| Formula | Space group | System | Functional | Volume [Å³/atom] | lab value |
|---|---|---|---|---|---|
| AgCuCr2Se4 | Cm | +3% biaxial strain in the (001) plane | DFT-LDA | 19.2 | - |
| AlW3C2 | P63/mmc, No. 194 | - | GGA-PBEsol | 12.3 | - |
| pre-perovskite TiPbO3 | I4/m, No. 87 | (001) in-plane biaxial strain of +1.5% | PET-OMat-S (machine-learned potential) | 15.7 | unstrained TiPbO3 (I4/m): volume = 14.65 Å³/atom (293 K, diffraction) |
| Ru2PbSrO6 | I-42m, No. 121 | - | GGA-PBEsol | 12.0 | - |